## Hf2InN2 (P2/m)
HSE06+D3(BJ) results
remark: doubtful: the cell and its end members may not have kept one structure
energy of mixing from In3N2 and Hf3N2 in the R-3m structure: -111.9 meV/atom

## BaLa2SnO6 (R3)
GGA-PBEsol results
mean electron mass: 0.52 electron masses

## Ga2AlP2As (P-3m1), on the lattice of In2AlP2As
optB86b-vdW results
density of states within about 0.2 eV of the Fermi level: 0.521 states/eV per atom

## Cs2KAc3Te6 (C2/m)
HSE results
calculated smallest direct gap: 2.811 eV

## SrAgI2Br (C2)
GGA-PBEsol results
energy of formation: -1.33 eV per atom

## B4P2AsSb (Pmm2)
r²SCAN results
lowest optical phonon at the zone centre (negative if imaginary): 141.9 cm⁻¹
mean lattice thermal conductivity at 300 K: 182.1 W/(m K)
mean lattice thermal conductivity at 300 K with a single isotope of each element: 218.4 W/(m K)

## C40 vanadium disilicide (P6_422)
r²SCAN results
lattice constant a: 4.532 Å
lattice constant c: 6.321 Å
density: 4.746 g/cm³
mean distance to the nearest neighbour: 2.472 Å
shortest distance from V to another atom: 2.489 Å
experiment: a = 4.562, c = 6.359 Å (hexagonal, CrSi2 type), density 4.7 g/cm³ (hexagonal)

## Sr4Mn4Sn3Ge (I4mm)
PET-OMat-S (machine-learned potential) results
remark: not the ground state
elastic Debye temperature: 227.9 K

## Hg2CuSbS4 (I-42m)
GGA-PBEsol results
hole mass (harmonic mean over directions): 0.850 m_e

## Mg2HgO3 (Cmcm)
HSE results
remark: doubtful: it includes the strain energy of another functional's geometry
energy of formation: -1.76 eV per atom

## Sr2YFeO6 (Fm-3m)
GGA-PBEsol results
remark: not the ground state; doubtful: the gap is so narrow that the bands may be inverted
hole mass (harmonic mean over directions): 1.314 m_e

## AlB4P5 (R3m)
TM results
volume: 12.9 Å³ per atom

## ordered PtTa0.75Nb0.25 (I4/mmm)
optPBE-vdW results
density of states within about 0.2 eV of the Fermi level: 0.616 states/eV per atom

## WC (tungsten carbide) (Cmcm), same cell size and shape as WB
DFT-LDA results
calculated band gap: 0.00 eV
experiment: unstrained WC (P-6m2): band gap 0 eV (a metal, no gap)

## Mg2GaGe (C2)
BEEF-vdW results
calculated band gap: 0.00 eV

## Cu6SnMoSe4S4 (Imm2)
HSE results
calculated smallest direct gap: 1.390 eV
hole mass (harmonic mean over directions): 0.473 m_e

## LaYNiCu (Amm2)
GGA-PBEsol results
remark: doubtful
mean Fermi velocity: 2.998 10⁵ m/s

## ordered Mg0.2Cd0.8O (I-4)
r2SCAN+D4 results
remark: without LO-TO splitting
top optical phonon: 527 cm⁻¹

## LiCuH (P4/mmm)
r²SCAN results
volume: 9.3 Å³ per atom

## BaCaMg6La4 (I4/mmm)
PET-OMat-S (machine-learned potential) results
energy of formation: -0.09 eV per atom

## KCd2InSe2S2 (Fmm2)
r²SCAN results
mean electronic relative permittivity: 5.411
long-wavelength refractive index (mean over directions): 2.326

## Ti4VCo (P4/mmm)
HSEsol results
density of states within about 0.4 eV of the Fermi level: 1.097 states/eV per atom

## MgTiCu4 (Cmmm), same cell size and shape as MgTiAu4
rMS-RPBEl results
density of states within about 0.2 eV of the Fermi level: 0.536 states/eV per atom

## MoN2 (molybdenum dinitride) (P-6m2), pressure: 16 GPa
GGA-PBEsol results
volume: 8.9 Å³ per atom

## Ni3In (Pm-3m), -2.4% uniaxial strain along [001]
r²SCAN results
calculated band gap: 0.00 eV
experiment: unstrained Ni3In (P63/mmc): band gap 0 eV (a metal, no gap)

## Fr2MoAgCl6 (Fm-3m), same cell size and shape as Fr2MoAgBr6
GGA-PBEsol results
net moment: 0.30 μB per atom

## CaInI3 (Cmcm)
GGA-PBEsol results
mean electronic relative permittivity: 5.352
long-wavelength refractive index (mean over directions): 2.313

## InGa2AlAs4 (Amm2), -3% uniaxial strain along [100]
HSE results
calculated band gap: 1.03 eV

## SrNiAuCd (R3m)
MACE-MPA-0 (machine-learned potential) results
remark: without LO-TO splitting
top optical phonon: 162 cm⁻¹

## PbZn3Te4 (P-43m)
BLYP results
energy of formation: -0.45 eV per atom

## SrZrN2 (P4/nmm)
r²SCAN results
lowest optical phonon at the zone centre (negative if imaginary): 81.44 cm⁻¹
mean lattice thermal conductivity at 300 K: 5.281 W/(m K)
lattice thermal conductivity across the c axis at 300 K: 5.714 W/(m K)
lattice thermal conductivity along the c axis at 300 K: 4.417 W/(m K)
mean lattice thermal conductivity at 300 K with a single isotope of each element: 5.306 W/(m K)

## LaAg2Al2 (I4/mmm), +3% strain along [110], no Poisson relaxation
r²SCAN results
density of states within about 0.2 eV of the Fermi level: 0.549 states/eV per atom
energy relative to the unstrained cell: 6.269 meV/atom
uniaxial stress, positive in tension: 3.008 GPa